Compound, Symmetry, System, lab value, Method, Volume [Å³ per atom]
MnP-type NiSi, -, -, volume = 12.09 Å³/atom (diffraction), hybrid DFT (HSE06), 11.8
C3Si, "Pmma, no. 51", -, -, r2SCAN+SOC, 8.0
CaCu4In, "F-43m, no. 216", [001] axis strained uniaxially by +1.5%, -, BLYP, 16.9
TiNiGe, "Pnma, no. 62", [010] axis strained uniaxially by -1%, -, DFT (r2SCAN), 13.7
Pt3Cu2, "R-3m, no. 166", pressurized to 16 GPa, -, DFT-PBEsol, 13.0
CdS, "P3121, no. 152", -, CdS (F-43m): volume = 24.81 Å³/atom (diffraction), DFT (r2SCAN), 21.7
GaTaO4, "Pnc2, no. 30", -, -, hybrid DFT (HSE06), 10.6
Cd2OTe, "I-42d, no. 122", -, -, PET-OMat-S (machine-learned potential), 24.8
InGaSe2, "P3m1, no. 156", -, -, r2SCAN+D3(BJ), 26.9
CuCdAlS3, "Cm, no. 8", -, -, DFT (r2SCAN), 20.5
AsTe2, "C2/m, no. 12", -, -, hybrid DFT (HSE06), 29.4
LaScSe2O2, "Aea2, no. 41", -, -, DFT (r2SCAN), 18.7